Simulation summary

SnGe₃O₈ [No. 12] was studied in WC, where its calculated lowest direct band-gap energy E_dir equals 1.266 eV.
In the lab, PbTe (Fm-3m) shows a volume of 33.90 Å³/atom (diffraction). PbTe [No. 194] was studied in GFN1-xTB (tight binding), where its average volume per atom equals 30.1 Å³ per atom.
SnGe₇C₂ [No. 119] (under uniaxial strain of +0.75% in the [100] direction) was studied in GFN1-xTB (tight binding), where its average DOS within approximately ±0.2 eV of the Fermi level equals 0.199 states/eV per atom, its ΔE vs. the undeformed cell equals -0.230 meV per atom and its uniaxial stress (tension positive) equals -0.059 GPa.
Within HSE06, Ga₅AlB₂N₈ [No. 156] (at 6 GPa) is found to have an average volume per atom of 9.6 Å³ per atom.
MgCd3SeTe3 [Amm2] was studied in GAM, where its directional harmonic mean hole mass ⟨1/m_h*⟩⁻¹ equals 0.235 mₑ.
HfMnC [No. 189] ((0001) biaxial strain, ε = -2.4%) was studied in PBEsol+DMFT, where its largest persistent d-electron local moment in the paramagnet equals 0.386 μB, its largest instantaneous d-shell moment m_inst equals 1.853 μB and its m*/m_band equals 1.387.
PuIn3 [P4/mmm] was studied in MS0 (remark: not the ground state), where its magnetic moment per atom equals 0.00 μ_B/atom.
Within HSE06@PBE, scheelite-type NaO₄I ((001) biaxial strain, ε = -0.5%) is found to have a calculated lowest direct band-gap energy E_dir of 3.968 eV.